DFT results

compound, space group, case, lab value, functional, volume per atom [A^3/atom]
CaMgW4O10, No. 38, -, -, GGA-PBEsol, 12.3
UGeTe, I4/mmm, -, volume = 24.73 Å³/atom (diffraction), GGA-PBEsol, 23.2
LiBGeS4, No. 5, -, -, r²SCAN, 21.2
Cr3Pd, No. 223, -, -, GGA-PBEsol, 12.1
Y2Nb3FeGe4, No. 21, -, -, GGA-PBEsol, 18.4
L12 Pt3Al, -, biaxially strained by -2% in the (111) plane, -, r²SCAN, 14.4
SiN, No. 58, -, -, HSE, 12.4
InAl4P4Sb, No. 160, -, -, PET-OMAD-S (machine-learned potential), 22.9
CdZr2Mo, No. 123, -, -, vdW-DF-C09, 19.6
Y4PdPtN4, No. 65, -, -, PET-OMat-S (machine-learned potential), 15.2
C12H16CdN2S8, C2/m, -, -, r2SCAN+D3(BJ), 13.6
FeCo2Ni, No. 119, biaxially strained by -1.6% in the (001) plane, -, SevenNet-0 (machine-learned potential), 11.0